Computed values

We ran r²SCAN on hercynite (ferrous aluminate) and found that its bulk modulus is 208 GPa. In experiments on it, the bulk modulus is 211 GPa.

When demicheleite-(I) (bismuth thioiodide) is calculated with PBE+D3, the theoretical least direct gap is 1.72 eV. When it is measured, the smallest direct gap is 1.63 eV (room-temperature photoluminescence peak).

We ran PBE0 on phenacite-type trigermanium tetranitride and found that its theoretical band gap is 4.48 eV.

When 3R-copper(I) chromite is calculated with r2SCANh, the spin moment of Cr is 2.44 μB. Measurements on it find an ordered moment of 2.8 μB (single crystal, for Cr, 5 K, neutron diffraction).

When zinc-blende indium monoantimonide (F-43m, #216) is calculated with HSE06+D3, the static dielectric constant is 14.8. Measurements on it find a static permittivity of 17.9 (zincblende, low frequency).

We ran LDA on Be4B (P4/nmm) and found that its isotropic shear modulus is 161 GPa, its isotropic Young's modulus is 355 GPa, its isotropic Poisson's ratio is 0.101, its elastic constant C11 is 398 GPa, its elastic constant C12 is -14.5 GPa and its elastic constant C13 is 57.9 GPa. Experiment gives it a shear modulus of 135 GPa (ceramic, contains BeO and BeB2 impurities, some porosity) and a Poisson's ratio of 0.094 (ceramic, 1.5% voids).

When potassium tetrahydridoborate (KBH<sub>4</sub>) (P4<sub>2</sub>/nmc, #137) is calculated with B3LYP, the lattice constant a is 4.765 Å and the lattice constant c is 6.679 Å. Experimentally, it has a = 4.7, c = 6.598 Å (10 K, X-ray powder diffraction).

When calcium tantalum oxide (CaTa<sub>4</sub>O<sub>11</sub>) (P6<sub>3</sub>22, #182) is calculated with SCAN, the formation energy is -3.19 eV/atom.

We ran BLYP on sodium chlorate (NaClO<sub>3</sub>) (P2<sub>1</sub>3, #198) and found that its volume is 15.5 Å³/atom. When it is measured, the volume is 14.12 Å³/atom (diffraction).

We ran r2SCAN0 on SrFe2As2 (I4/mmm) and found that its formation energy is -0.80 eV/atom.

When alpha-aluminium is calculated with rVV10, the bulk modulus is 79 GPa. In experiments on Al (Fm-3m), the bulk modulus is 70 GPa (approximate).

We ran optB88-vdW on zinc-blende mercury(II) selenide and found that its formation energy is -0.12 eV/atom. Measurements on it find a formation enthalpy of -59.413 kJ/mol (sphalerite, 298 K).

We ran B3LYP on sodium vanadium oxide (NaV<sub>2</sub>O<sub>5</sub>) (Pmmn, #59) and found that its volume is 12.9 Å³/atom. Experiment gives it a volume of 12.12 Å³/atom (diffraction).

When chalcopyrite AgAlSe2 (I-42d) is calculated with r2SCAN-L, the theoretical least direct gap is 1.58 eV. Measurements on it find a band gap of 2.5 eV.

When BiCu3S3 (P212121) is calculated with vdW-DF3-opt2 (remark: without LO-TO splitting), the highest zone-center phonon frequency is 345 cm-1. When BiCu3S3 (P212121) is measured, the highest zone-centre phonon is 331 cm⁻¹ (film, Raman).

When LaTi2Al20 (Fd-3m) is calculated with r2SCAN0, the lattice constant a is 14.616 Å. In the lab, LaTi2Al20 (Fd-3m) shows a = 14.771 Å (298 K, diffraction).